Calculated properties

Ta2WCN2 in Amm2 | LDA (remark: doubtful) | density of states within about 0.4 eV of the Fermi energy 0.135 states/eV per atom
ordered Hf₀.₇₅Zr₀.₂₅C in Pmmm, No. 47, neutral vacant Hf site (site 1 of 2), 32-atom host supercell, chemical potentials taken from the elemental phases | r2SCAN | defect formation energy 9.50 eV
Ge3Si3N8 in P-6, Al substituting for Ge, 16.7% Al | r2SCAN+rVV10 (remark: doubtful: the moment doesn't fit the electron count, so bands are partly filled on this k-mesh) | net spin magnetization integrated over the cell 0.778 Bohr magnetons | maximum local spin moment 0.242 Bohr magnetons
CdZnS2 in R3m, (11-20) surface, 6.0 Å film | HSE06@PBE | computed minimum vertical band gap 2.990 eV
Ba₃Si₄ in P4₂/mnm, No. 136 | MACE-MPA-0 (machine-learned potential) | E_form -0.42 eV atom⁻¹; vs experimental value: formation enthalpy -355 kJ/mol (give or take 0.032, by Knudsen effusion)
cubic ZnS | PET-OMat-S+D3(BJ) (machine-learned potential) | mean atomic volume 19.5 Å^3/atom; vs experimental value: volume 20.51 Å³/atom (diffraction)
(010)-oriented HfPtSi surface in Pnma, No. 62, 7.8 Å thick | LDA | work function φ 4.54 eV
ordered Hf₂ZrAl₀.₂₅Ga₀.₇₅ in Fmm2, No. 42 | PET-OMat-S (machine-learned potential) | E_form -0.15 eV atom⁻¹